1. Pt2ZnGe2 [P-3m1]: HISS+SOC density of states N(E) averaged over approximately E_F ± 0.2 eV 0.194 states/eV per atom
2. Ni3CuAl2 [No. 156], (11-20) plane strained biaxially by -2.4%: DFT-LDA density of states N(E) averaged over approximately E_F ± 0.2 eV 0.616 states/eV per atom, energy difference ΔE with respect to the unstrained lattice 13.03 meV/atom, mean biaxial stress (tension positive) -7.702 GPa
3. Ag5GaAs [No. 123]: OFR2 density of states N(E) averaged over approximately E_F ± 0.2 eV 0.317 states/eV per atom
4. CaMnAsH [No. 129], at a pressure of 5 GPa: PBEsol+SOC density of states N(E) averaged over approximately E_F ± 0.2 eV 0.346 states/eV per atom, maximum spin magnetic moment on a single atom 1.736 Bohr magnetons, largest orbital moment magnitude on any atom 0.028 Bohr magnetons
5. Ti4WCu3 [No. 123], (100) plane strained biaxially by -4.5%: DFT-LDA density of states N(E) averaged over approximately E_F ± 0.2 eV 1.417 states/eV per atom, maximum spin magnetic moment on a single atom 0.000 Bohr magnetons
6. Cr3Ir [No. 223], at a pressure of 15 GPa: MS2 density of states N(E) averaged over approximately E_F ± 0.2 eV 1.286 states/eV per atom
7. InScPt2Ga2 [P-3m1]: revTPSS density of states N(E) averaged over approximately E_F ± 0.2 eV 0.448 states/eV per atom
8. Co2C [Pnnm], -2.25% uniaxial strain along [100], other dimensions held: r2SCAN meta-GGA (remark: doubtful: the average over energy may be far from the value at the Fermi level itself, and can even change the other way) density of states N(E) averaged over approximately E_F ± 0.2 eV 0.829 states/eV per atom
9. MnCo2Al [Fm-3m], +1.6% biaxial strain in the (110) plane, other dimensions held: r2SCAN meta-GGA density of states N(E) averaged over approximately E_F ± 0.2 eV 0.588 states/eV per atom, Fermi-surface average of v_F 1.790 10⁵ m/s, spin polarisation near the Fermi level 27.43 %, maximum spin magnetic moment on a single atom 2.835 Bohr magnetons
10. SrMgAg5 [No. 119]: r2SCAN meta-GGA density of states N(E) averaged over approximately E_F ± 0.2 eV 0.368 states/eV per atom
11. RuCoCu2Al2 [Fmm2]: DFT (PBEsol) density of states N(E) averaged over approximately E_F ± 0.2 eV 0.863 states/eV per atom, spin polarisation near the Fermi level -3.18 %, maximum spin magnetic moment on a single atom 1.165 Bohr magnetons
12. UAsTe [No. 129]: optB86b-vdW density of states N(E) averaged over approximately E_F ± 0.2 eV 2.439 states/eV per atom, spin polarisation near the Fermi level 88.29 %, maximum spin magnetic moment on a single atom 2.203 Bohr magnetons [observed: UAsTe (I4/mmm): ordered moment = 1.59 μB (for U, 4.2 K, neutron powder diffraction)]
13. V2MnGa [No. 40]: TASK density of states N(E) averaged over approximately E_F ± 0.2 eV 0.580 states/eV per atom
14. Hf5Zn3 [No. 123], (001) plane strained biaxially by -3%: r2SCAN meta-GGA (remark: doubtful: the k-mesh, or the interpolation on it, may be too coarse) density of states N(E) averaged over approximately E_F ± 0.2 eV 0.570 states/eV per atom
15. LiGa3 [No. 65]: DFT (PBEsol) density of states N(E) averaged over approximately E_F ± 0.2 eV 0.336 states/eV per atom, Fermi-surface average of v_F 11.62 10⁵ m/s
16. VB4 [No. 71], at the lattice parameters of NbB4: N12 density of states N(E) averaged over approximately E_F ± 0.2 eV 0.369 states/eV per atom